DFT results

GGA-PBE predicts that a (111) thin film of K (approx. thickness 12 Å, Na instead of the outermost K) (remark: doubtful) has a DOS near E_F (about ±0.2 eV) of 0.776 states/eV per atom.
LDA predicts that a sheet of NbSe2 (P63/mmc) (3 layers) has an electron work function of 5.83 eV. Measurements on NbSe2 (P63/mmc) find a work function of 5.9 eV.
LDA predicts that TiSi (010) (Cmmm, No. 65) (12.3 Å thick film) has a DOS near E_F (about ±0.2 eV) of 0.711 states/eV per atom.
PET-OMAD-S+D3(BJ) (machine-learned potential) gives a neutral Si-on-Sn antisite in SnSi₅C₆ (P3m1, No. 156) (vs. pure elements, 48 atoms/cell) a formation energy of -3.20 eV.